DFT results

CuPt-ordered Ga2PAs, (11-20) facet, 9.7 Å film by DFT-LDA => E_vac − E_CBM 4.56 eV
monoclinic InSe, 2D sheet, 4 layers by HSE06@PBE => E_vac − E_CBM 3.94 eV [measured: InSe (layered, R3m): electron affinity = 4.45 eV (few layers)]